Simulation summary

RbTlGa2Se2Te2 (#22)
functional: rSCAN
computed band gap: 1.55 eV

fluorite MgF2
functional: HSE06@PBE
computed band gap: 8.31 eV
measured: MgF2 (P42/mnm): band gap = 12.4 eV (reflectance)

In2AlGa2As5 (#1)
functional: HSE06@PBE
computed band gap: 1.11 eV

Ta2W4C3N3 (Cm)
functional: rev-vdW-DF2
computed band gap: 0.00 eV